At the DFT (r2SCAN) level, ordered Cd0.25Zn0.75Se0.25S0.5Te0.25 in Imm2 shows a V/N of 24 Å^3/atom.
At the DFT-PBEsol level, a (110)-oriented Fe2CrV surface in F-43m (4.0 Å slab) shows a work function φ of 4.8 eV.
At the DFT-PBEsol level, Sn5Sr3 in Cmcm shows a theoretical band gap of 0.0 eV.
At the DFT-PBEsol level, ordered Zn0.5Cd0.5SnO3 in R3 shows a directionally averaged hole effective mass (harmonic mean) of 2.070 m_e, a Hill-averaged shear modulus GH of 73.47 GPa, a Young's modulus (Voigt–Reuss–Hill average) of 193.3 GPa, a Γ-point frequency of the computational cell's topmost phonon branch of 672.6 1/cm, a mixing energy relative to CdSnO3 and ZnSnO3 in the R3c structure of 12.50 meV atom⁻¹ and a Poisson's ratio (Voigt–Reuss–Hill average) of 0.315.
At the r2SCAN+rVV10 level, a (100)-oriented ZnNi2Co surface in I4/mmm (5.3 Å slab) shows an electronic density of states near the Fermi level (within about 0.2 eV) of 0.715 states/eV per atom, a DOS spin polarization near EF of -47.83 % and a highest spin moment of any atom of 2.119 Bohr magnetons.
As measured, WSeS (P3m1) has an optical gap of 1.89 eV (film, 1 layer, 4 K, reflectance contrast and photoluminescence). According to DFT (LDA), WSeS in C2/m has a theoretical band gap of 0.9 eV.
According to DFT (r2SCAN), Sc substituting for Ta in Ti6TaSiC4 in P-6m2 (1 in 4) has a lattice parameter a of 3.058 Å, a lattice parameter c of 18.66 Å, a ⟨dNN⟩ (dopant site, 12-fold coordination) of 3.067 Å and a relative change in volume per atom of 0.911 %.
According to AM05, a (11-20)-oriented Ti2TaSiC4 surface in P3m1 (4.9 Å slab) has a work function φ of 3.6 eV.
According to BLYP, In2CuCa in Cmcm has an electronic density of states near the Fermi level (within about 0.2 eV) of 0.347 states/eV per atom.
According to SevenNet-l3i5 (machine-learned potential), MnHf2B2 in P4/mbm has a formation energy of -0.6 eV atom⁻¹.
At the hybrid DFT (HSE06) level, the (11-20) surface of CsBr3 in R-3m (16.0 Å film) shows a ⟨dNN⟩ of 2.839 Å, an extent of the slab's atomic coordinates along the surface normal of 13.59 Å and a closest atom–atom distance of 2.540 Å.
According to hybrid DFT (HSE06), MnTi6P2 in P-62m has a theoretical band gap of 0.0 eV.
According to DFT-PBEsol, an antimony substitutional on gallium in GaV2C in P6_3/mmc (substituted fraction x = 1/8) has an electronic density of states near the Fermi level (within about 0.4 eV) of 0.600 states/eV per atom.
According to DFT (LDA), Pt3S3TeSe2 in Cm has an electronic density of states near the Fermi level (within about 0.4 eV) of 0.221 states/eV per atom.
At the hybrid DFT (HSE06) level, AlKSe2 in C2/c shows a formation energy of -1.3 eV atom⁻¹.
According to r2SCAN+SOC, a (010)-oriented AlZr2Si2 surface in C2/c (7.8 Å slab) (remark: doubtful: the k-mesh, or the interpolation on it, may be too coarse) has a work function φ of 3.8 eV.
According to hybrid DFT (HSE06), ordered Sr1.5Ca0.5NH in R-3m has an electron band mass of 0.58 m_e.
At the DFT (LDA) level, an arsenic substitutional on selenium (next to 2 Mo and 1 Zr) in a sheet of MoZrSe4 (substituted fraction x = 1/24) (remark: doubtful: a missing or small moment may come from starting with too little spin, or none) shows a work function φ of 5.8 eV.
At the DFT (LDA) level, a (110)-oriented Ir3VTi2 surface in P4/mmm (8.0 Å slab) shows an electronic density of states near the Fermi level (within about 0.2 eV) of 0.991 states/eV per atom.
At the PET-OMat-S (machine-learned potential) level, Ga2Al5P5As2 in Cm shows a Hill-averaged shear modulus GH of 45.04 GPa, a Young's modulus (Voigt–Reuss–Hill average) of 112.8 GPa, a Poisson's ratio (Voigt–Reuss–Hill average) of 0.252 and a Vickers hardness HV from an empirical formula of 6.801 GPa.
According to DFT-PBEsol, neutral antisite sulfur on the thallium sublattice in TlFe2S2 in I4/mmm (25-atom cell, chemical potentials of the pure elements) has a defect formation enthalpy ΔHf of 1.0 eV.
At the r2SCAN+SOC level, a neutral palladium-site vacancy (site 2 of 3) in Ga6CuPd5 in C2/m (36-atom cell, chemical potentials of the pure elements) (remark: doubtful: it includes the strain energy of another functional's geometry) shows a defect formation enthalpy ΔHf of 0.9 eV.
According to PET-OMat-S (machine-learned potential), Nb3GaC in Cmcm has a bulk modulus K of 181 GPa.
According to hybrid DFT (HSE06), a (100)-oriented Ag3LiCl4 surface in I-42m (5.8 Å slab) has a theoretical band gap of 4.0 eV.
At the MACE-MPA-0 (machine-learned potential) level, a (110)-oriented ZnCo4Hf5 surface in P4/mmm (6.7 Å slab) shows a surface energy per unit area of 1.6 J m-2.
At the r2SCAN-L level, a 2D sheet of ordered GaSe0.75S0.25 in C2/m (layer count 2) shows a theoretical min. direct gap of 1.970 eV.
At the DFT (r2SCAN) level, MoW4Nb in P3m1 shows an electronic density of states near the Fermi level (within about 0.4 eV) of 0.425 states/eV per atom.
At the hybrid DFT (HSE06) level, a calcium substitutional on lanthanum in CuLaBaSe3 in Pnma (substituted fraction x = 1/8) (remark: doubtful: it includes the strain energy of another functional's geometry) shows a substitution energy E_sub of 2.4 eV.
At the DFT (r2SCAN) level, a palladium substitutional on cobalt in AlNiCoTi in F-43m (substituted fraction x = 1/8) shows a lattice parameter a of 5.843 Å, a ⟨dNN⟩ (dopant site, 8-fold coordination) of 2.592 Å and a relative change in volume per atom of 1.625 %.
According to DFT (r2SCAN), Au2Cu4Sn3Bi3 in P3m1 has a lattice parameter a of 4.341 Å and a lattice parameter c of 15.77 Å.
According to r2SCAN+rVV10, a titanium substitutional on bismuth (site 2 of 2) in Bi2Ca2O7 in Imma (substituted fraction x = 1/8) (remark: doubtful: it includes the strain energy of another functional's geometry) has a substitution energy E_sub of -5.7 eV.
According to DFT (r2SCAN), Mo3B4 in Immm has a V/N of 10 Å^3/atom.